## L10 NiCo (P4/mmm)
PBE results
highest magnetic moment on any atom: 1.76 μ_B
magnetic polarization J: 1.26 T
magnitude of the spin polarization at the Fermi level: 71 %
energy gain of the FM state over the most stable alternative spin configuration: 74 meV per magnetic atom
measured: NiCo (alloy, Fm-3m): saturation moment per atom 1.235 μB (magnetic induction); NiCo (Fm-3m): ordered moment 1.8 μB (for Co, neutron diffraction)

## MoF3 (molybdenum trifluoride) (R-3c), transition: Néel
r²SCAN+U fit to orders, Monte Carlo results
T_N from exchange constants fitted to spin-configuration energies: 42 K
measured: Néel temperature 185 K (NMR)

## K2PtBr4 (potassium tetrabromoplatinate(II)) (P4/mmm)
PBE results
magnetization M: 0.00 Bohr magnetons per atom

## BiInSe2 (P-3m1)
r²SCAN+rVV10 results
average volume per atom: 28.9 Å^3/atom

## CrClF (Pmmn)
r²SCAN+rVV10 results
magnetization M: 0.00 Bohr magnetons per atom

## K4NaAl5Te10 (I-4), pair: K Na
a learned potential, in random cells that it relaxed and DFT didn't results
ordering energy ΔE_ord from a machine-learned interatomic potential, in cells optimised with that potential and not with DFT: 0.0 meV/atom

## HgCs2Ge4 (Pmmn)
r²SCAN+rVV10 results
calculated Eg: 0.76 eV

## CsAlCl4 (cesium tetrachloroaluminate) (P4/n)
r²SCAN+rVV10 results
average volume per atom: 29.0 Å^3/atom
measured: CsAlCl4 (Pnma): volume 32.35 Å³/atom (diffraction)

## Sn2CsCl5 (I4/mcm)
HSEsol results
magnetization M: 0.00 Bohr magnetons per atom

## ZnNaN (Cmme)
r2SCAN results
magnetization M: 0.00 Bohr magnetons per atom

## Pt4RbSi4 (I4/m)
r2SCAN results
ρ: 9.82 g/cm3
formation energy with respect to competing phases: -70 meV/atom
cohesion energy: 5.40 eV/atom
electronic DOS g(EF): 0.12 per eV per atom

## FeAgK2Cl6 (P21/c)
r²SCAN+U+rVV10 results
average volume per atom: 24.4 Å^3/atom

## NbO2Cl (niobium dioxide chloride) (I4), spin-unpolarized
r²SCAN+rVV10 results
calculated Eg: 2.87 eV

## Sr2CaBr6 (Pnma)
r²SCAN+rVV10 results
average volume per atom: 32.7 Å^3/atom

## Zr3Sc3C2S4 (R3m)
r2SCAN results
ρ: 4.79 g/cm3
formation energy with respect to competing phases: 57 meV/atom
cohesion energy: 6.38 eV/atom
electronic DOS g(EF): 0.57 per eV per atom

## Hf2LiAsS3 (P21/m)
r2SCAN results
ρ: 5.89 g/cm3
formation energy with respect to competing phases: 19 meV/atom
cohesion energy: 5.26 eV/atom

## Cu2MnTe2 (R-3m)
r²SCAN+rVV10 results
magnetization M: 0.00 Bohr magnetons per atom

## SmCd3 (P63/mmc)
PBEsol results
average volume per atom: 23.1 Å^3/atom

## CuGaSnSe4 (I-4)
r²SCAN+rVV10 results
average volume per atom: 24.7 Å^3/atom

## Mn2OHF3 (Pm)
r²SCAN+U+rVV10 results
highest magnetic moment on any atom: 4.25 μ_B
magnetic polarization J: 0.00 T
energy gain of the FM state over the most stable alternative spin configuration: -23 meV per magnetic atom

## TaAu2CuSe4 (P-42m)
HSE06 results
calculated min. direct gap: 2.01 eV

## Lu3O4I (Cmcm)
the Wannier-Mott model (on r²SCAN's masses and permittivity) results
exciton binding energy Eb (Wannier–Mott model): 0.248 eV
effective Bohr radius of the Mott-Wannier exciton: 6.7 Å

## Ni3Li2F12 (P2)
r2SCAN results
formation energy per atom: -2.17 eV/atom

## NaSiBO4 (I-4)
a learned potential, on a structure that the potential relaxed and DFT didn't results
MLIP-relaxed volume (no DFT relaxation): 10.58 Å^3/atom
E_f (MLIP energy and geometry, not DFT-relaxed): -2.860 eV/atom
MLP-predicted formation energy with respect to competing phases for a structure relaxed by the MLP only, without DFT: 8 meV/atom
measured: NaSiBO4 (P63): volume 10.25 Å³/atom (diffraction)

## Mn4As2S (Pmmn)
r2SCAN results
highest magnetic moment on any atom: 4.24 μ_B
magnetic polarization J: 0.00 T

## VNiLiF7 (C2221), element: Li
r²SCAN+U results
E_hull after complete Li extraction: 32 meV/atom

## Au4Ti (I4/m)
PBE results
shear modulus G: 39.8 GPa
E: 110 GPa

## Co3O5 (P-1)
PBE+U results
average volume per atom: 9.1 Å^3/atom

## IrNb3B3 (Cmcm)
PBE results
formation energy with respect to competing phases: 36 meV/atom

## FeMnGe (P-3m1)
r2SCAN results
average volume per atom: 13.1 Å^3/atom

## NiZr6Si2 (I4/m)
r2SCAN results
magnetization M: 0.00 Bohr magnetons per atom

## Fe2Si3 (P4/mmm)
r²SCAN+rVV10 results
average volume per atom: 11.3 Å^3/atom